HSE06 predicts that ferroelectric orthorhombic hafnium oxide (+3% biaxial strain in the (001) plane) has a calculated min. direct gap of 6.240 eV. Experiment gives unstrained HfO2 (phase not stated) a smallest direct gap of 5.9 eV.
PBEsol0 predicts that monoclinic AlGaN6Sc4 in C2/m (+1.6% biaxial strain in the (001) plane) has a calculated min. direct gap of 3.330 eV.
SCAN predicts that tetragonal silica in I4_1/amd has a calculated min. direct gap of 7.942 eV. In the lab, SiO2 (P42/mnm) shows an optical gap of 8.75 eV (single crystal, 290 K, optical absorption threshold).
GW (G0W0 from PBE) gives AlN in P63/mmc a calculated min. direct gap of 6.729 eV. When AlN (F-43m) is measured, the smallest direct gap is 5.93 eV (film, spectroscopic ellipsometry).
GFN1-xTB (tight binding) predicts that cubic AlB3P4 in P-43m (+3% uniaxial strain along [111]) has a calculated min. direct gap of 0.357 eV.
PBE predicts that MgO in Pm-3n (-2% biaxial strain in the (001) plane) has a calculated min. direct gap of 2.826 eV. As measured, unstrained MgO (rock-salt, Fm-3m) has a band gap of 7.8 eV (approximate).
PW91 predicts that rhombohedral CaGa3Ge3H3Sr2 in R3 has a calculated min. direct gap of 0.638 eV.
PBE predicts that tetragonal CaHMgN in I4_1md (+0.75% biaxial strain in the (100) plane) has a calculated min. direct gap of 1.665 eV.